Task: estimate the r2SCAN result for LuH3 (space group P-3c1).
Answer: lattice constant a 6.100 Å and lattice constant c 6.385 Å
When it is measured, a = 6.173, c = 6.424 Å (trigonal, 300 K, powder XRD).

Q: What does HSE06 give for a Ru atom occupying a Co lattice site (next to 6 Co, 2 Ir and 4 W) in WIrCo2 (space group Ama2, orthorhombic) (1 out of 16)?
A: The density of states within about 0.4 eV of the Fermi level is 0.345 states/eV per atom, the spin polarisation near the Fermi level is 20.75 %, the net spin moment of the cell is 17.09 μB and the largest spin moment on one atom is 1.747 μB.